First-principles data

Formula  Space group  Case  lab value  Theory  Volume [Å³ per atom]
gold copper oxide (AuCuO4)  Amm2  P = 4 GPa  -  vdW-DF-C09  10
SnSi7  P-4m2  -  -  GFN1-xTB (tight binding)  23
intermetallic BaCd4La  F-43m  -  -  PET-MAD-S 1.6 (machine-learned potential)  27
AlScGaInO6  Cm  +1.2% equibiaxial strain in (001)  -  MACE-MPA-0 (machine-learned potential)  12
Ga3PAs2  Imm2  -  -  PET-OMat-S (machine-learned potential)  23
Cd5S2SeTe2  I-4m2  -1.2% uniaxial strain parallel to [001]  -  DFT (PBE)  31
intermetallic TiNbAl6  C2/m  -1% equibiaxial strain in (100)  -  MACE-MPA-0 (machine-learned potential)  15
YGa2B3N6  P3m1  -  -  PET-MAD-S 1.6 (machine-learned potential)  9
intermetallic CuAl5  R-3c  -  -  MACE-MPA-0 (machine-learned potential)  16
hafnium titanium oxide (HfTi3O8)  P2  +1% uniaxial strain parallel to [001]  -  MACE-MPA-0 (machine-learned potential)  11
Ga3In2P3As2  Cm  -  -  DFT (PBE)  24
h-BN  -  -2% equibiaxial strain in (0001)  unstrained BN (P63/mmc): volume 9.04 Å³/atom (diffraction)  DFT (LDA)  8
scandium gallium aluminum nitride (Sc2GaAl2N5)  R-3m  -  -  PET-MAD-S 1.6+D3(BJ) (machine-learned potential)  10
magnesium telluride (MgTe2)  R-3m  -  MgTe2 (Pa-3): volume 28.89 Å³/atom (diffraction)  PET-MAD-S 1.6 (machine-learned potential)  32
hafnium tungsten titanium carbide (Hf2WTi2C5)  R3m  +2.25% uniaxial strain parallel to [1-100]  -  LAK  11
zirconium cobalt hydride (ZrCoH3)  Cmcm  +1.5% equibiaxial strain in (001)  -  DFT (PBE)  8
intermetallic RuPdZnPb  P4mm  -  -  DFT (PBEsol)  16
Si-III  -  -  volume 18.26 Å³/atom (diffraction)  SCC-DFTB (tight binding)  19
Sn3SiO8  Pmm2  -  -  MACE-MPA-0 (machine-learned potential)  11
AlB3N4  C2/m  P = 6 GPa  -  PET-OMAD-S+D3(BJ) (machine-learned potential)  8
A15 AuZr3  -  +2% equibiaxial strain in (110)  unstrained AuZr3 (Pm-3n): volume 20.64 Å³/atom (diffraction)  EAM (force field)  23
strontium copper tin oxide (SrCuSnO4)  I4mm  -  -  PBE+D3(BJ)  13
intermetallic WCu  R-3m  -  -  DFT (PBEsol)  14
YNi2P2  I4/mmm  -  -  PET-OMat-S (machine-learned potential)  14
strontium zirconium niobium oxide (Sr2ZrNbO6)  P4/mmm  P = 12 GPa  -  DFT (PBEsol)  13
PtPd2NiGe4  Pm  -3% biaxial strain in the (001) plane  -  DFT (r2SCAN)  15
trigonal NbLiO3  -  initial space group Cc  volume 10.62 Å³/atom (300 K, diffraction)  DFT (r2SCAN)  11
Be2K2AsSb  P-6m2  -  -  PET-OMAD-S (machine-learned potential)  25
intermetallic NiPd  Pm-3m  -  -  MEAM (force field)  13
intermetallic Ru5Pt  P-6m2  -  -  PET-OMAD-S (machine-learned potential)  14
In2SeS  P3m1  P = 4.5 GPa  -  DFT (LDA)  24
intermetallic NiPt  P2  -1.6% uniaxial strain parallel to [001]  -  MEAM (force field)  13